Calculated properties

| crystal | symmetry | theory | mean atomic volume [Å³/atom] | lab value |
|---|---|---|---|---|
| CoNiSi | Pnma | r2SCAN meta-GGA | 11 | - |
| IOCl₅ | Cm, No. 8 | r2SCAN+D4 | 33 | - |
| sulfur tetrachloride | I4̄3m, No. 217 | r2SCAN+D4 | 26 | - |
| LiCrSi₂O₆ pyroxene | C2/c, No. 15 | GGA-PBE | 10 | volume = 10.15 Å³/atom (335 K, diffraction) |
| Li₄NbSe₂Cl₃ | P6̄m2, No. 187 | HSE06+D3 | 16 | - |
| Pr5CuBi3 | P63/mcm | r2SCAN meta-GGA | 30 | - |
| U₅Si₂P₂ | Cmce, No. 64 | r2SCAN meta-GGA | 23 | - |
| Np₂F₉ | P422, No. 89 | r2SCAN meta-GGA | 12 | - |